Formula & Symmetry & System & experiment & Theory & Remark & Result \\
\hline
hexagonal WS$_{2}$ (tungsten(IV) sulfide) & P6$_{3}$/mmc, hexagonal & - & smallest direct gap 1.97 eV (roughly, as the A exciton's energy, at an unstated temperature, by spectroscopic ellipsometry, on exfoliated multilayer flakes) & LDA & - & calculated E$_{g}$ (direct) 1.883 eV \\
trigonal Te & P3221 & Bi substituting for Te, 1 in 27 & - & GGA-PBE & doubtful: it includes the strain energy of another functional's geometry & ΔE$_{sub}$ -0.13 eV \\
Mg5S4Te & I-4m2 & (100) surface, 4.1 Å film & - & LDA & - & E$_{vac}$ − E$_{VBM}$ 4.57 eV \\
cubic AcH$_{2}$ (actinium dihydride) & Fm$\bar{3}$m, cubic & neutral hydrogen vacancy ($\mathrm{V_{H}}$), 48-atom cell, H-rich & - & GGA-PBEsol & - & formation energy E$_{f}$ 1.42 eV \\
cubic AlAuGa(110) surface & F$\bar{4}$3m, cubic & 4.3 Å film & - & r2SCAN+D3(BJ) & - & mean density of states in a window of roughly ±0.2 eV centred on E$_{F}$ 0.422 states/eV per atom \\
open-framework Si (Si24) & Cmcm & (001) surface, 12.8 Å film, hydrogen-capped & - & GGA-PBEsol & - & conduction band minimum below the vacuum level 3.93 eV \\
trigonal ordered In$_{0.5}$Ga$_{0.5}$N & P3m1, trigonal & neutral indium vacancy ($\mathrm{V_{In}}$) (site 2 of 3), 36-atom cell, from the pure elements & - & PET-OMat-S (machine-learned potential) & - & formation energy E$_{f}$ 5.87 eV \\
NaMgAs & P4/nmm & (001) surface, 21.6 Å film & - & GGA-PBEsol & - & E$_{vac}$ − E$_{VBM}$ 3.02 eV \\
L21 Au$_{2}$InLu & - & - & - & SCAN & - & mean density of states in a window of roughly ±0.4 eV centred on E$_{F}$ 0.351 states/eV per atom \\
orthorhombic ordered Hf$_{0.5}$Zr$_{0.5}$O$_{2}$(100) surface & Pmmn, orthorhombic & 3.6 Å film & - & GGA-PBEsol & - & conduction band minimum below the vacuum level 2.51 eV \\
In5GaN6 & P3m1 & - & - & HSE & - & calculated largest eigenvalue gap in the neighborhood of the Fermi level 0.865 eV; calculated gap between the highest occupied and lowest unoccupied levels 0.865 eV \\
In3P2As & I-4m2 & (100) surface, 8.5 Å film & - & GGA-PBE & - & surface energy per unit area 0.53 J/m2 \\